We ran PET-OMat-S (machine-learned potential) on neutral antisite Ga on the In sublattice (site 2 of 5) in As$_4$GaIn$_5$P$_2$ (#156) (36-atom cell, from the pure elements) and found that its E$_{form}$ is -0.25 eV.
When neutral antisite As on the P sublattice in As$_4$P$_3$SY$_8$ (#166) (32-atom cell) is calculated with HSE06 hybrid DFT, the DOS near E$_F$ (about ±0.4 eV) is 0.147 states/eV per atom.
We ran HSE06 hybrid DFT on the (111) surface of Na (Im-3m) (14.5 Å film) (remark: doubtful: the k-mesh, or the interpolation on it, may be too coarse) and found that its work function is 2.63 eV. In experiments on Na (Im-3m), the work function is 2.75 eV.
We ran HSE06 hybrid DFT on Li4Sr4Bi3Sb (I4mm) and found that its atomic volume is 28.9 Å3/atom.
When Br incorporated on the O sublattice in cubic O$_3$Re (1 in 24) is calculated with SCAN+rVV10 (remark: doubtful: it includes the strain energy of another functional's geometry), the substitution energy is 3.45 eV.
We ran MVS on Pt incorporated on the Fe sublattice in FeGaNbNi (#119) (1 in 8) and found that its DOS near E$_F$ (about ±0.4 eV) is 0.728 states/eV per atom.
When a neutral missing Sb atom (site 2 of 2) in Al$_4$As$_3$InSb$_2$ (#8) (30-atom cell, from the pure elements) is calculated with DFT-LDA (remark: doubtful: it includes the strain energy of another functional's geometry), the E$_{form}$ is 3.01 eV.
We ran DFT (PBEsol) on Al substituting for Cd in Cu2CdGeSe4 (Pc) (1 in 4) and found that its substitution energy is -0.08 eV.
When the (110) face of P$_2$Pd$_7$Sn (#69) (4.0 Å film) is calculated with AM05 (remark: doubtful), the DOS near E$_F$ (about ±0.2 eV) is 0.471 states/eV per atom.
When Gd substituting for Ba in cubic BaSnO3 (Pm-3m) (25% Gd) is calculated with DSH, the theoretical largest energy gap near the Fermi level is 2.851 eV and the theoretical energy gap between occupied and unoccupied states is 0.000 eV. Experiment gives undoped BaSnO3 (cubic perovskite, Pm-3m) a band gap of 2.95 eV (single crystal, optical transmission).
We ran r2SCAN meta-GGA on a neutral Br-on-I antisite in PbCdBr2I2 (C2/m) (36-atom cell, from the pure elements) (remark: doubtful: it includes the strain energy of another functional's geometry) and found that its E$_{form}$ is -0.44 eV.
We ran MACE-MPA-0 (machine-learned potential) on HfO$_8$Sn$_3$ (#3) and found that its formation energy referenced to the Pbcn phases of SnO$_2$ and HfO$_2$ is 19.41 meV per atom.